DFT results

Zr2Ag3Ge (Pmm2) was studied in WC, where its mean atomic volume equals 18.0 Å^3/atom. Within r²SCAN, CaZrBi2 (R-3m) (-2.4% uniaxial strain along [1-100]) is found to have a mean atomic volume of 29.8 Å^3/atom. Within PET-OMat-S (machine-learned potential), Cd2SSe (R3m) (-1.5% biaxial strain in the (0001) plane) is found to have a mean atomic volume of 27.5 Å^3/atom. MoNb2TaC4 (Pmmm) was studied in PBEsol, where its mean atomic volume equals 10.8 Å^3/atom. NbIrSn (F-43m) was studied in HSE06, where its mean atomic volume equals 19.6 Å^3/atom. Within SG4, In5P4Sb (Imm2) is found to have a mean atomic volume of 26.9 Å^3/atom. Within PET-OMat-S (machine-learned potential), RbAu3Te2 (P-3m1) is found to have a mean atomic volume of 37.0 Å^3/atom. Within MACE-MPA-0 (machine-learned potential), CuGaSnTe4 (I-4) is found to have a mean atomic volume of 32.0 Å^3/atom. Mn₂CoAl (F-43m) ((110) in-plane biaxial strain of +3%) was studied in r²SCAN (remark: doubtful: the run may have ended in a false, metastable or unconverged electronic or spin state), where its mean atomic volume equals 13.4 Å^3/atom. NbBTe (R-3m) was studied in SCAN+rVV10, where its mean atomic volume equals 16.9 Å^3/atom. Within PBEsol, ScInAl2N4 (R-3m) (-3.6% biaxial strain in the (0001) plane) is found to have a mean atomic volume of 9.5 Å^3/atom. HfTa₂TiN₂ (Pm) was studied in PBEsol, where its mean atomic volume equals 13.2 Å^3/atom. Cu₂O (Pn-3m) was studied in PBEsol, where its mean atomic volume equals 12.5 Å^3/atom. In the lab, it shows a volume of 12.97 Å³/atom (diffraction). MgCd₄S₂Te₃ (R3m) was studied in r²SCAN, where its mean atomic volume equals 30.7 Å^3/atom. chalcopyrite CdSnSb₂ was studied in r²SCAN+rVV10, where its mean atomic volume equals 34.4 Å^3/atom. Sc4Al3 (P6/mmm) was studied in LDA, where its mean atomic volume equals 19.1 Å^3/atom. Within SCAN, CaMgSb (I4/mmm) is found to have a mean atomic volume of 26.7 Å^3/atom. Y₂VPO₈ (I-4m2) was studied in PBEsol, where its mean atomic volume equals 12.5 Å^3/atom. AgCu (P4/nmm) was studied in LDA, where its mean atomic volume equals 13.5 Å^3/atom. Within MACE-MPA-0 (machine-learned potential), PdAu₂Zn₂ (R-3m) ((0001) in-plane biaxial strain of -1%) is found to have a mean atomic volume of 15.9 Å^3/atom. GaAl₃N₂P₂ (P3m1) ((0001) in-plane biaxial strain of +4.5%) was studied in r²SCAN, where its mean atomic volume equals 16.2 Å^3/atom. Zr₂PdH₂ (I4/mmm) was studied in SevenNet-0 (machine-learned potential), where its mean atomic volume equals 13.1 Å^3/atom. Within PBEsol, MoNi₆In (P4/mmm) is found to have a mean atomic volume of 11.9 Å^3/atom. Within OFR2, ZrZnGa₂ (P4/mmm) is found to have a mean atomic volume of 16.2 Å^3/atom.